First-principles data

crystal & symmetry & case & functional & remark & result & experiment \\
\hline
wurtzite cadmium(II) telluride & P63mc & (0001) plane strained biaxially by +1% & Stillinger-Weber (force field) & without LO-TO splitting & top zone-centre optical mode 168 1/cm & unstrained CdTe (F-43m): highest zone-centre phonon 141 cm⁻¹ (Raman scattering) \\
wurtzite InN & P63mc & -1.5% uniaxial strain along [0001] & LAK & - & lowest zone-center optical phonon frequency (negative if imaginary) 78.50 1/cm & - \\
Ag2 Ge1 O4 Pb1 & P-3m1 & at 2 GPa & r²SCAN & - & near-Fermi-level density of states (DOS, window half-width ≈ 0.2 eV) 0.359 states/eV per atom & - \\
Pb1 S3 Sr1 & R3m & - & GGA-PBEsol & - & average volume per atom 23.7 A^3/atom & - \\
ordered Hf0.5Ti0.5Si2 & Amm2 & [001] axis strained uniaxially by -1% & GGA-PBE & - & a-axis lattice constant 3.627 angstrom; lattice parameter b 3.628 angstrom; c-axis lattice parameter 14.02 angstrom; ρ 6.098 g/cm3; average nearest-neighbor distance 2.544 angstrom; minimum first-shell distance around Hf 2.683 angstrom & - \\
w-BN & P63mc & -2% biaxial strain in the (11-20) plane & GW (G0W0 from LDA) & - & computed minimum direct energy gap 10.33 eV & BN (hexagonal (h-BN), P63/mmc): smallest direct gap 6.4 eV (film, 300 K, photocurrent spectroscopy) \\
Sr2TiSnO6 & P4/mmm & - & GGA-PBEsol & - & a-axis lattice constant 5.622 angstrom; c-axis lattice parameter 3.994 angstrom; ρ 5.759 g/cm3; average nearest-neighbor distance 2.130 angstrom; minimum first-shell distance around Sr 2.811 angstrom; maximum distance from Sr to its first-shell neighbors 2.818 angstrom & - \\
LaLuAl2O6 & R32 & - & GGA-PBE & without LO-TO splitting & top zone-centre optical mode 728 1/cm & - \\
C6 Co20 Mo1 W2 & Fm-3m & - & GGA-PBE & - & a-axis lattice constant 10.38 angstrom & - \\
As2 Bi2 Nb3 Ta1 & Pmm2 & [001] axis strained uniaxially by +3% & GGA-PBEsol & - & computed band gap 0.00 eV & - \\
Co1 La2 O6 V1 & P4/mmm & - & GGA-PBEsol & - & average volume per atom 11.2 A^3/atom & - \\
S4 Se1 Te1 Zn6 & P3m1 & - & PET-MAD-S 1.6 (machine-learned potential) & - & heat of formation -0.88 eV/atom & - \\
C1 Li6 Se1 & P-6m2 & - & GGA-PBE & - & near-Fermi-level density of states (DOS, window half-width ≈ 0.2 eV) 0.105 states/eV per atom; Hill shear modulus 19.11 GPa; modulus of elasticity (Hill average) 48.53 GPa; elastic modulus C11 65.19 GPa; elastic modulus C12 38.19 GPa; elastic modulus C13 5.48 GPa & - \\
Al3 As2 Ga3 N4 & P3m1 & - & GGA-PBEsol & - & computed band gap 0.00 eV & - \\
ordered Ta0.5Nb0.5C & R-3m & - & TPSS & doubtful: it includes the strain energy of another functional's geometry & heat of formation -0.70 eV/atom & - \\
Fe3 Li3 O8 Pd1 & R-3m & - & r²SCAN & - & average volume per atom 9.8 A^3/atom & - \\
Nb1 W2 & I4/mmm & (001) plane strained biaxially by -1.6% & GGA-PBE & - & strain component in the direction normal to (001) 1.325 % & - \\
LiCaSb & P4/nmm & +3% biaxial strain in the (001) plane, other dimensions held & HSE & - & computed band gap 1.58 eV & - \\
LiPbAlBi2 & Pmmm & - & LDA & doubtful & lattice parameter b 4.671 angstrom & - \\
lanthanum zirconium oxide pyrochlore & - & [001] axis strained uniaxially by -1.6% & SCAN & - & effective mass of electrons 1.04 m_0 & - \\
MnGa2SiO6 & P-6m2 & - & GGA-PBEsol & doubtful & spin polarization near EF 3.63 %; largest atomic spin magnetic moment 3.884 μ_B & - \\
Ag3BO3 (silver(I) orthoborate) & R-3c & (0001) plane strained biaxially by +1.5%, remaining dimensions unchanged & GGA-PBE & - & energy relative to the unstrained structure 3.745 meV per atom; avg. in-plane stress (+ = tension) 2.996 GPa & - \\
cubic perovskite caesium cadmium fluoride & - & (001) plane strained biaxially by -2% & GGA-PBEsol & - & average volume per atom 17.4 A^3/atom & - \\
Ge1 O4 Pb1 & Cmmm & - & LDA & - & computed band gap 0.00 eV & - \\